Computed values

| compound | space group | functional | remark | ΔEf [eV atom⁻¹] | measured |
|---|---|---|---|---|---|
| CsCl-type HfRu | - | HSEsol | - | -1.01 | formation enthalpy = -183.6 kJ/mol (calorimetry) |
| Gd3Ga5O12 | Ia-3d | HSEsol | - | -2.72 | - |
| tetragonal EuWO4 (europium(II) tungstate) | No. 88 | PBE+D3 | D3 may have made this false | -2.68 | - |
| trigonal Ba3MgNb2O9 (barium magnesium niobate) | No. 164 | HSEsol | - | -3.13 | - |
| monoclinic I1 O7 Sb5 | No. 14 | revPBE | it relaxed far from the starting structure | -1.09 | - |
| tetragonal CaC2 (calcium carbide) | No. 139 | r2SCAN0 | - | -0.14 | formation enthalpy = -59.8 kJ/mol (C11, 298 K) |
| SrMgSnSe4 | Fdd2 | RPBE | - | -1.06 | - |
| tetragonal Sc-Cu compound ScCu2 | No. 139 | PET-OMATPES (a learned potential that was trained on r2SCAN), at its own relaxed structure and not DFT's | - | -0.24 | - |
| orthorhombic La2S3 (lanthanum sulfide) | No. 62 | HSE06+D3 | - | -2.55 | formation enthalpy = -2.668 eV/atom (orthorhombic) |
| cubic lithium zinc germanide (Li2ZnGe) | No. 216 | AM05 | - | -0.31 | - |
| orthorhombic Ca-Bi compound CaBi2 | No. 63 | rVV10 | - | -0.53 | - |
| zinc-blende aluminum nitride | - | rVV10 | - | -1.49 | AlN (wurtzite, P63mc): formation enthalpy = -318.4 kJ/mol (300 K) |
| beta-strontium cyanamide | - | PBE0 | - | -0.88 | SrCN2 (phase not stated): formation enthalpy = -72.5 kcal/mol (298 K) |
| TlTaS3 | Pnma | vdW-DF3-opt2 | - | -0.87 | - |
| orthorhombic cesium dysprosium zinc telluride (CsDyZnTe3) | No. 63 | HSE06+D3 | - | -1.28 | - |
| orthorhombic cesium erbium zinc selenide (CsErZnSe3) | No. 63 | RPBE | - | -1.38 | - |
| monoclinic WO3 | P21/c | vdW-DF-cx | - | -2.20 | formation enthalpy = -841 kJ/mol (298 K) |
| triclinic B4 Be4 Na2 O11 | No. 1 | vdW-DF3-opt2 | - | -2.66 | - |
| tetragonal HgIn2Se4 (mercury indium selenide) | No. 82 | MS2 | - | -0.43 | - |
| CsCl-type YAu | - | BEEF-vdW | - | -0.84 | - |
| CdI2-type palladium ditelluride | - | revTPSS | - | -0.32 | formation enthalpy = -75.75 kJ/mol (298.15 K, solution calorimetry) |
| EuMnO3 | Pnma | vdW-DF2 | - | -2.73 | - |
| ZnSc2S4 | Fd-3m | DFT-PBEsol | - | -1.63 | - |
| 1T-hafnium ditelluride | No. 164 | SCAN | - | -0.85 | - |